DFT results

When CaMnSi (P4/nmm) is measured, the volume is 20.82 Å³/atom (diffraction). With DFT-PBE, we obtain for CaMnSi [P4/nmm, No. 129] a volume of 20 Å³/atom.